Calculated properties

| crystal | symmetry | system | functional | result | lab value |
|---|---|---|---|---|---|
| MgAlCH | P4/mmm | - | PBEsol | elastic modulus C33 273.3 GPa; elastic modulus C44 75.73 GPa | - |
| rutile tin dioxide | - | - | LDA | elastic modulus C33 410.7 GPa; elastic modulus C44 83.53 GPa | C33 449.6 GPa (single crystal), C44 103.1 GPa (cassiterite (rutile structure), 298 K) |
| Nb-Au compound NbAu2 | P6/mmm | pressure: 3 GPa | PBEsol | elastic modulus C33 462.9 GPa; elastic modulus C44 51.64 GPa; Poisson's ratio (Hill) 0.335; longitudinal wave speed cL in a polycrystal 4.534 km s⁻¹; transverse sound velocity vt of the polycrystalline aggregate 2.260 km s⁻¹; elastic Debye temperature θD 296.1 K | - |
| alpha-tungsten carbide | - | same cell size and shape as WN | LDA | elastic modulus C33 1009 GPa; elastic modulus C44 347.2 GPa; Poisson's ratio (Hill) 0.218; longitudinal wave speed cL in a polycrystal 7.397 km s⁻¹; transverse sound velocity vt of the polycrystalline aggregate 4.440 km s⁻¹; elastic Debye temperature θD 679.3 K | unstrained WC (P-6m2): C33 972 GPa (single crystal, ultrasonic pulse-echo), C44 328 GPa (single crystal), Poisson's ratio 0.22 (298 K), longitudinal speed of sound 6655 m/s, transverse speed of sound 3980 m/s, Debye temperature 493 K (calorimetric) |
| ordered Cs0.5K0.5Br | R-3m | pressure: 2 GPa | PBEsol | elastic modulus C33 29.51 GPa; elastic modulus C44 18.05 GPa; Poisson's ratio (Hill) 0.348; longitudinal wave speed cL in a polycrystal 2.982 km s⁻¹; transverse sound velocity vt of the polycrystalline aggregate 1.440 km s⁻¹; elastic Debye temperature θD 145.4 K | - |
| ordered GaSe0.75S0.25 | P3m1 | - | PBE+D3(BJ) | elastic modulus C33 38.71 GPa; elastic modulus C44 9.43 GPa | - |
| 2H-tungsten ditelluride | - | - | rev-vdW-DF2 | elastic modulus C33 41.32 GPa; elastic modulus C44 17.92 GPa; Poisson's ratio (Hill) 0.179 | - |
| ordered CsTa0.5Nb0.5O3 | P4/mmm | - | PBEsol | elastic modulus C33 368.5 GPa; elastic modulus C44 115.4 GPa; Poisson's ratio (Hill) 0.229; longitudinal wave speed cL in a polycrystal 6.773 km s⁻¹; transverse sound velocity vt of the polycrystalline aggregate 4.013 km s⁻¹; elastic Debye temperature θD 552.1 K | - |
| ordered Si0.5Sn0.5 | P-3m1 | - | LDA | elastic modulus C33 127.4 GPa; elastic modulus C44 23.67 GPa | - |
| TiO2 (titanium dioxide) | P3_121 | - | GFN1-xTB (tight binding) | elastic modulus C33 88.84 GPa; elastic modulus C44 6.39 GPa; Poisson's ratio (Hill) 0.406; longitudinal wave speed cL in a polycrystal 5.352 km s⁻¹; transverse sound velocity vt of the polycrystalline aggregate 2.130 km s⁻¹; elastic Debye temperature θD 279.3 K | TiO2 (P42/mnm): transverse speed of sound 5.14 km/s (Voigt-Reuss-Hill average of measured elastic constants); TiO2 (phase not stated): Debye temperature 760 K (limit as T approaches 0 K); TiO2 (rutile, P42/mnm): Poisson's ratio 0.278 (single crystal, 298 K, Hill average from single-crystal constants, ultrasonic pulse), longitudinal speed of sound 9.15 km/s (polycrystal) |
| GaAl2P3 (gallium aluminum phosphide) | I-4m2 | - | PBEsol | elastic modulus C33 129.4 GPa; elastic modulus C44 61.49 GPa | - |
| Cd3Se2Te | P-3m1 | - | PBE+D3(BJ) | elastic modulus C33 92.71 GPa; elastic modulus C44 35.28 GPa | - |
| wurtzite copper(I) chloride | P6_3mc | - | PBE+D4 | elastic modulus C33 87.09 GPa; elastic modulus C44 9.93 GPa; Poisson's ratio (Hill) 0.410; longitudinal wave speed cL in a polycrystal 3.930 km s⁻¹; transverse sound velocity vt of the polycrystalline aggregate 1.533 km s⁻¹; elastic Debye temperature θD 192.6 K | CuCl (F-43m): Debye temperature 179 K; CuCl (zincblende, F-43m): Poisson's ratio 0.396 (Hill average from single-crystal stiffnesses, ultrasonic pulse), longitudinal speed of sound 3.512 km/s (Hill average from single-crystal stiffnesses, ultrasonic pulse), transverse speed of sound 1.456 km/s (Hill average from single-crystal stiffnesses, ultrasonic pulse) |
| BiSbSTe2 | R3m | - | optB88-vdW | elastic modulus C33 31.88 GPa; elastic modulus C44 16.31 GPa; Poisson's ratio (Hill) 0.249 | - |
| In3PSb2 | P3m1 | - | PBE | elastic modulus C33 80.94 GPa; elastic modulus C44 19.20 GPa | - |
| Cs3AgO (cesium silver oxide) | P6_3/mmc | - | LDA | elastic modulus C33 34.84 GPa; elastic modulus C44 1.87 GPa; Poisson's ratio (Hill) 0.326; longitudinal wave speed cL in a polycrystal 2.038 km s⁻¹; transverse sound velocity vt of the polycrystalline aggregate 1.037 km s⁻¹; elastic Debye temperature θD 105.5 K | - |